Compound & Space group & System & Theory & Remark & Result & experiment \\
\hline
nickel monoboride & Cmcm, #63 & - & optPBE-vdW & - & mean atomic volume 8.2 Å³/atom & volume 8.02 Å³/atom (diffraction) \\
RhPtCu$_2$(11$\bar{2}$0) slab & R3m, #160 & 6.6 Å thick film & r²SCAN+SOC & - & vacuum work function 4.67 eV & - \\
MgCd5STe5 & P3m1 & neutral Cd-on-Te antisite (site 1 of 5), 36-atom cell, from the pure elements & r²SCAN+D3(BJ) & doubtful: it includes the strain energy of another functional's geometry & formation enthalpy 3.53 eV & - \\
Ag & Fm-3m & (311) surface, 4.9 Å film & PBEsol & - & computed VBM–CBM gap 0.00 eV & bulk Ag (Fm-3m): band gap 0 eV (a metal, no gap) \\
LaCu$_2$InO$_4$(11$\bar{2}$0) slab & P$\bar{3}$m1, #164 & 9.0 Å thick film & HSE06 & - & surface energy γ 0.53 J/m^2 & - \\
CrTi2Te4 & C2/m & (110) surface, 10.8 Å film & TASK & doubtful & vacuum work function 4.67 eV & - \\
NiAs-type IrSn & P63/mmc & Mn substituting for Ir, 8.33% Mn & r2SCAN & - & near-Fermi-level density of states (DOS, window half-width ≈ 0.4 eV) 0.430 states/eV per atom; spin polarisation near the Fermi level -8.12 %; net spin magnetic moment per cell 3.89 μB; max. atomic spin moment m$_s$ 4.017 μB & - \\
TeAsCl & - & neutral antisite As on the Te sublattice in a sheet, supercell size: 36 atoms & SCAN+rVV10 & doubtful & vacuum work function 6.96 eV & - \\
ordered Sc$_{0.5}$Al$_{0.5}$N(101) slab & P4/nmm, #129 & 11.5 Å thick film & r2SCAN & - & electron affinity 2.66 eV & - \\
Mn$_2$Co$_4$ZnIn & P4/mmm, #123 & - & HSE03 & - & near-Fermi-level density of states (DOS, window half-width ≈ 0.4 eV) 0.445 states/eV per atom; spin polarisation near the Fermi level -44.96 %; max. atomic spin moment m$_s$ 3.804 μB & - \\
Zr$_3$V$_3$C & Fd$\bar{3}$m, #227 & B atom occupying a C lattice site, substitution level 1/4 & r2SCAN & - & energy of substitution 1.27 eV & - \\
LiCrSe$_2$ & - & (11$\bar{2}$0)-oriented film, approx. thickness: 7 Å, orientation: {110} (parent cubic basis), substitution: K for outermost Li & PBEsol & - & mean nearest-neighbour distance 2.508 Å; z$_{max}$ − z$_{min}$ of the atomic positions 7.030 Å; minimum distance d$_{min}$ from a substitution site to any atom in the rest of the slab 3.163 Å & - \\
MgMnBi$_2$S$_4$Cl$_2$ & C2/m, #12 & neutral H in an interstitial position, supercell size: 30 atoms & r²SCAN+rVV10 & not the ground state & net spin magnetic moment per cell 14 μB; max. atomic spin moment m$_s$ 4.465 μB & - \\
Ta$_2$NbN$_3$ & P6$_3$/mmc, #194 & neutral Nb vacancy defect, supercell size: 48 atoms & TM & - & near-Fermi-level density of states (DOS, window half-width ≈ 0.4 eV) 0.300 states/eV per atom & - \\
HCdOF & Pmn2$_1$, #31 & - & r2SCAN & - & enthalpy of formation -1.69 eV atom⁻¹ & - \\
Y2Cr2CSi2 & C2/m & - & HSE06 & - & computed VBM–CBM gap 0.00 eV & - \\
BaSr$_2$FeO$_5$ & - & (010)-oriented film, ~12 Å thick, indexed on the ordered crystal's axes, outermost O replaced by S & vdW-DF-cx & doubtful & vacuum work function 3.33 eV & - \\
CsBr2 & I4/mmm & (110) surface, 13.8 Å film & PBEsol & - & ionization potential (IP) 5.62 eV & - \\
ordered TiSi$_{0.75}$Ge$_{0.25}$ & P2/m, #10 & neutral antisite Ti on the Si sublattice (site 3 of 3), 32-atom simulation cell, with respect to the elemental phases & HSE06 & doubtful: it includes the strain energy of another functional's geometry & formation enthalpy 0.60 eV & - \\
RhTeBr & P2$_1$/m, #11 & isolated sheet, 2-layer & HSE12s & - & computed VBM–CBM gap 1.19 eV & - \\
Ag$_2$GaBO$_4$(100) slab & I$\bar{4}$, #82 & 7.3 Å thick film & HSE06 & - & mean nearest-neighbour distance 1.696 Å; slab thickness d between the centres of the outermost atoms 7.483 Å; minimum atomic pair distance r$_{min}$ 1.432 Å & - \\
Sr3Pt7Zn2 & C2/m & neutral Zn interstitial, 48-atom cell, from the pure elements & r²SCAN+SOC & doubtful: it includes the strain energy of another functional's geometry & formation enthalpy 2.68 eV & - \\
β-Sr$_2$GeN$_2$(110) slab & - & 7.3 Å thick film & rev-vdW-DF2 & doubtful: it includes the strain energy of another functional's geometry & surface energy γ 0.92 J/m^2 & - \\
PtCoO$_2$ delafossite & - & Ga atom occupying a Pt lattice site, substitution level 1/7 & r²SCAN+SOC & - & energy of substitution -1.42 eV & - \\